Benchmark for HfMnP (Pnma)

Net moment
- calculated, r2SCAN: 0.69 μB/atom
- calculated, revTPSS: 0.64 μB/atom
- calculated, PBE: 0.63 μB/atom
- experiment: 0.6667 μB (saturation moment per atom, orthorhombic TiNiSi-type, 2 K, magnetometry)